Calculated properties

| Formula | Space group | Case | Functional | Result | measured |
|---|---|---|---|---|---|
| ZnBa2SeO6 | Fm-3m, No. 225 | - | HSE06 hybrid DFT | calculated smallest direct gap 1.461 eV | - |
| ZnCdMgO3 | P3m1, No. 156 | -1.5% biaxial strain in the (0001) plane, other dimensions held | B1WC | calculated smallest direct gap 1.832 eV | - |
| ScLu2Li3S6 | P-31m, No. 162 | - | HSE06 hybrid DFT | calculated smallest direct gap 3.535 eV | - |
| TiSnO3 | P2_1/m, No. 11 | on the lattice of PbTiO3 | r2SCAN meta-GGA | calculated smallest direct gap 2.327 eV | - |
| Al2InN3 | P3m1, No. 156 | -1.5% uniaxial strain along [0001] | DD-RSH-CAM | calculated smallest direct gap 2.825 eV | - |
| α-silver gallium oxide | - | -1.5% uniaxial strain along [1-100] | HSE06 hybrid DFT | calculated smallest direct gap 3.455 eV | unstrained AgGaO2 (β, Pna21): band gap 2.1 eV |
| Ga3P2As | P3m1, No. 156 | - | rMGGAC | calculated smallest direct gap 2.461 eV | - |
| TiAu2BaTe4 | I222, No. 23 | - | HSE06 hybrid DFT | calculated smallest direct gap 1.415 eV; direction-averaged hole mass m_h (harmonic mean) 0.443 m_e | - |
| CaSrRbO6I | R3, No. 146 | at 10 GPa | HLE16 | calculated smallest direct gap 3.903 eV | - |
| ZnAu2GeS4 | I-42m, No. 121 | on the lattice of Ag2ZnGeS4 | r²SCANh | calculated smallest direct gap 0.656 eV | - |
| ordered GeS1.5Se0.5 | Pm, No. 6 | +1% biaxial strain in the (100) plane | B1WC | calculated smallest direct gap 1.235 eV | - |
| MgZnO2 | P-6m2 | +3% biaxial strain in the (10-10) plane | HSE06 hybrid DFT | calculated smallest direct gap 3.413 eV | MgZnO2 (alloy, P63mc): band gap 4.5 eV (film) |